Computed values

PBEsol gives tetragonal HfAsN (#129) a cell volume per atom of 16 A^3/atom.
r2SCAN predicts that rhombohedral CaAg4P2 (#166) has a cell volume per atom of 19 A^3/atom.
r2SCAN gives rhombohedral PbSnSSe (#166) ((0001)-plane biaxial strain: -1%) a cell volume per atom of 27 A^3/atom.
r²SCAN+rVV10 gives rhombohedral ZrTeH2 (#166) a cell volume per atom of 15 A^3/atom.
PET-OMat-S (machine-learned potential) gives monoclinic PbCd3Zn2Se6 (#8) a cell volume per atom of 28 A^3/atom.
r²SCAN+D3(BJ) predicts that rhombohedral Al4TeSeS2 (#160) has a cell volume per atom of 25 A^3/atom.
r²SCAN+rVV10 predicts that monoclinic Cs2Ge2BrCl5 (#8) has a cell volume per atom of 31 A^3/atom.
PBEsol predicts that Li3BrICl (Cc) (+1.5% biaxial strain in the (100) plane) has a cell volume per atom of 26 A^3/atom.
Experimentally, unstrained RbCO3 (P21/c) has a volume of 15.37 Å³/atom (diffraction). HSE06 gives rhombohedral RbCO3 (#167) ((11-20)-plane biaxial strain: -2.4%) a cell volume per atom of 20 A^3/atom.
optB88-vdW predicts that TeSe3 (R-3c) has a cell volume per atom of 26 A^3/atom.
HSE12s gives orthorhombic In4AuSb5 (#44) a cell volume per atom of 34 A^3/atom.
HSE06 gives monoclinic Cs2TeBr3Cl3 (#8) a cell volume per atom of 37 A^3/atom.
PBEsol predicts that NiPtPd8Bi2 (C2/m) has a cell volume per atom of 16 A^3/atom.
PBEsol predicts that LaZrAg2Sb2 (P-3m1) has a cell volume per atom of 23 A^3/atom.
AM05 predicts that rhombohedral Sr2AuAl (#160) has a cell volume per atom of 35 A^3/atom.
PET-OMat-S (machine-learned potential) predicts that monoclinic In3GaPSb3 (#6) has a cell volume per atom of 32 A^3/atom.
WC predicts that K4CdP2 (R-3m) has a cell volume per atom of 35 A^3/atom.
HSE06+D3(BJ) predicts that Ti3TeS5 (Cm) has a cell volume per atom of 19 A^3/atom.
HSE12s+SOC gives Ti2Ru3IrAl2 (P4/mmm) a cell volume per atom of 14 A^3/atom.
HSE06 predicts that orthorhombic CaGe (#63) ((001)-plane biaxial strain: -3%) has a cell volume per atom of 24 A^3/atom.
HISS+SOC predicts that tetragonal MgHg2ZnTe4 (#115) has a cell volume per atom of 33 A^3/atom.
optB88-vdW predicts that monoclinic ordered Ta0.25Nb0.75 (#10) has a cell volume per atom of 18 A^3/atom.
rev-vdW-DF2 predicts that rhombohedral AlGeSe (#166) has a cell volume per atom of 25 A^3/atom.
OFR2 predicts that cubic Ni7Zn (#225) has a cell volume per atom of 11 A^3/atom.